r2SCAN meta-GGA gives Tl2GeTeO6 (#146) a calculated minimum direct band gap of 2.88 eV.
r2SCAN meta-GGA predicts that BeMoN2 (beryllium molybdenum nitride) (#160) has a magnetic moment per atom of 0.00 μB/atom.
r2SCAN meta-GGA predicts that Mo3Mn4Al intermetallic (#166) has a D_calc of 7.72 g cm⁻³, a signed distance to the hull of all other phases (positive above) of 155 meV per atom, an atomisation energy per atom of 4.15 eV/atom and a density of states at the Fermi level of 0.71 per eV per atom.
HSE06 hybrid DFT gives CaFe11O16 (calcium iron oxide) (#115) a magnetic moment per atom of 0.79 μB/atom.
HSE06 hybrid DFT predicts that LaBS3 (#33) has a calculated minimum direct band gap of 3.49 eV, a D_calc of 3.86 g cm⁻³ and a signed distance to the hull of all other phases (positive above) of -35 meV per atom. Experiment gives LaBS3 (Pna21) a band gap of 2.9 eV (powder, diffuse reflectance).
r2SCAN+U predicts that Be2CrF6 (beryllium chromium fluoride) (#87) has a D_calc of 2.38 g cm⁻³ and a signed distance to the hull of all other phases (positive above) of 67 meV per atom.
r2SCAN meta-GGA predicts that CsCuF4 (cesium copper fluoride) (#123) has a maximum local moment m_max of 1.06 Bohr magnetons, a saturation magnetic polarisation Js of 0.00 T and an energy of the lowest non-ferromagnetic order relative to the ferromagnetic state of -270.2 meV per magnetic atom.
r2SCAN meta-GGA gives NbMnAs (Pnma) a maximum local moment m_max of 2.94 Bohr magnetons, a saturation magnetic polarisation Js of 0.00 T, an absolute value of the spin polarization at EF of 0.0 % and an energy of the lowest non-ferromagnetic order relative to the ferromagnetic state of -50 meV per magnetic atom.
r2SCAN+U predicts that LaBeFeO4 (P63) has a calculated band gap of 3.04 eV.
DFT (PBEsol) gives Na2ZnSe2 (sodium zinc selenide) (#72) a magnetic moment per atom of 0.00 μB/atom.
r2SCAN+rVV10 predicts that RbCoMn3O8 (rubidium cobalt manganese oxide) (#8) has a maximum local moment m_max of 2.47 Bohr magnetons, a saturation magnetic polarisation Js of 0.00 T and an energy of the lowest non-ferromagnetic order relative to the ferromagnetic state of -20.3 meV per magnetic atom.
r2SCAN+rVV10 gives CuGaCl4 (P-42c) a V/N of 23.6 Å³/atom. Experiment gives it a volume of 24.90 Å³/atom (288 K, diffraction).